According to HSE06+D3, cassiterite (O2Sn) has a formation energy from the elements of -1.80 eV atom⁻¹. In the lab, it shows a formation enthalpy of -580.7 kJ/mol, or -2.006 eV/atom (tetragonal, 298 K).
According to r²SCAN, the (150) surface plane of InZn2Zr2 (space group Cmmm) has a surface formation energy of 1.67 J/m^2.
According to HSE06, wurtzite GaP (space group P63mc) has a calculated minimum direct band gap of 2.17 eV and a calculated band-gap energy (incl. SOC) of 2.14 eV. In the lab, GaP (P63mc) shows a band gap of 2.19 eV (nanostructure, film, 10 K, photoluminescence excitation). In the lab, GaP (wurtzite, P63mc) shows a band gap of 2.13 eV (nanostructure, 4 K).
At the r²SCAN level, BiO2Rb (space group C2/c) shows a formation energy from the elements of -1.47 eV atom⁻¹.